Simulation summary

MACE-MPA-0+D3(BJ) (machine-learned potential) run on Mg₂SnGeO₆ [R3, rhombohedral] finished: ΔHf = -2.32 eV atom⁻¹
SevenNet-0 (machine-learned potential) run on ordered Hg₀.₂₅Mg₀.₇₅S [Cm, monoclinic] finished: ΔHf = -1.08 eV atom⁻¹
SevenNet-0+D3(BJ) (machine-learned potential) run on GaAlSe3 [Cm] finished: ΔHf = -0.65 eV atom⁻¹
revPBE run on macedonite (PbTiO₃) (remark: doubtful: it includes the strain energy of another functional's geometry) finished: ΔHf = -2.14 eV atom⁻¹; vs lab value: formation enthalpy = -1194 kJ/mol (298 K, Kubaschewski's thermochemical tables)